Simulation summary

When tetragonal NiPtFeMn (space group #99) is calculated with MACE-MPA-0 (machine-learned potential) (remark: not the ground state), the volume is 13.5 Å³/atom.
We ran GGA-PBE on tetragonal ordered PbHf₀.₅Zr₀.₅O₃ (space group #123) (remark: doubtful) and found that its electron effective mass is 0.28 m_e.
When cubic In₂PdLi (space group #225) is calculated with DFT-LDA (remark: doubtful: it includes the strain energy of another functional's geometry), the formation energy is -0.51 eV/atom.
We ran HSE on SnHfSi2O8 (space group Cm) and found that its theoretical band gap is 4.88 eV.
We ran MACE-MPA-0 (machine-learned potential) on orthorhombic GaFe₂O₄ (space group #74) (biaxially strained by +2.4% in the (001) plane, cell otherwise fixed) and found that its energy relative to the unstrained cell is 12.14 meV/atom and its mean in-plane stress, positive in tension is 6.857 GPa.
We ran r2SCAN+rVV10 on trigonal GePtS₂Se₂ (space group #156) (remark: doubtful: the average over energy may be far from the value at the Fermi level itself, and can even change the other way) and found that its density of states within about 0.4 eV of the Fermi level is 0.139 states/eV per atom.
When Sn4S2SeTe (space group Cmmm) is calculated with PET-OMAD-S (machine-learned potential), the shear modulus (Hill average) is 22.72 GPa and the Young's modulus (Hill average) is 59.37 GPa.
We ran HSE06@PBE on a 2D sheet of germanium selenide (uniaxial strain εxx = +1.5%, x ∥ shortest lattice vector) and found that its ionization potential is 4.53 eV.
When monoclinic HfGe₂SiO₈ (space group #12) is calculated with DFT-LDA, the formation energy is -2.66 eV/atom.
We ran vdW-DF-cx on a 2D sheet of yttrium(III) selenide and found that its theoretical smallest direct gap is 2.490 eV.
We ran GGA-PBEsol on trigonal selenium (space group #152) and found that its elastic constant C13 is 28.63 GPa, its elastic constant C33 is 103.4 GPa, its elastic constant C44 is 38.30 GPa, its Poisson's ratio (Hill average) is 0.224, its transverse speed of sound in a polycrystal is 1.897 km/s and its elastic Debye temperature is 216.6 K. In the lab, Se (P3121) shows a C13 of 26.2 GPa (hexagonal, single crystal, 300 K), a C33 of 74.1 GPa, a C44 of 14.8 GPa (trigonal, single crystal, 298 K), a Poisson's ratio of 0.27 (trigonal, isotropic value calculated from elastic data) and a Debye temperature of 152.5 K (compiled low-temperature limit). In the lab, Se (amorphous) shows a transverse speed of sound of 0.96 km/s (290 K).
We ran revTPSS on tetragonal NiCoFe₂ (space group #123) (remark: doubtful) and found that its mean Fermi velocity is 2.552 10⁵ m/s.